DFT results

PET-OMat-S (machine-learned potential) predicts that GdAu₂Ge₂ [I4/mmm, tetragonal] has a ΔE_f of -0.51 eV atom⁻¹.
PBEsol gives Cu₃SbSe₄ [Amm2, orthorhombic] an electronic DOS in a window of about ±0.4 eV centered on the Fermi energy of 0.507 states/eV per atom and an energy difference ΔE with respect to the I4̄2m ordered configuration of 29.48 meV/atom.
PBEsol predicts that Sc₂Bi₄O₉ [C2/m, monoclinic] has a harmonic average of the effective mass of holes over crystal directions of 0.865 m₀.
r2SCAN gives Ti₃W [Immm, orthorhombic] a density of 8.129 g cm⁻³, an average nearest-neighbour interatomic distance of 2.660 angstrom, a unit-cell edge length a of 3.213 angstrom, a lattice parameter b of 4.557 angstrom, a c-axis length of 9.138 angstrom and an average of the 14 shortest interatomic distances from the Ti site of 2.986 angstrom.
r2SCAN gives Y₃ScIn₄O₁₂ [Pm, monoclinic] a harmonic average of the effective mass of holes over crystal directions of 1.391 m₀.
optB88-vdW predicts that MnFePtCo [Imm2, orthorhombic] (remark: doubtful: it includes the strain energy of another functional's geometry) has a ΔE_f of -0.06 eV atom⁻¹.
LDA gives UCoGa [P6̄2m, hexagonal] an electronic DOS in a window of about ±0.2 eV centered on the Fermi energy of 1.478 states/eV per atom, a spin polarisation in the vicinity of the Fermi level of 47.53 % and a highest spin moment of any atom of 0.896 μ_B.
MACE-MPA-0 (machine-learned potential) gives NiAs-type AlAs (-1% uniaxial deformation along [0001]) a mean atomic volume of 18.5 Å³/atom. Measurements on unstrained AlAs (F-43m) find a volume of 22.67 Å³/atom (diffraction).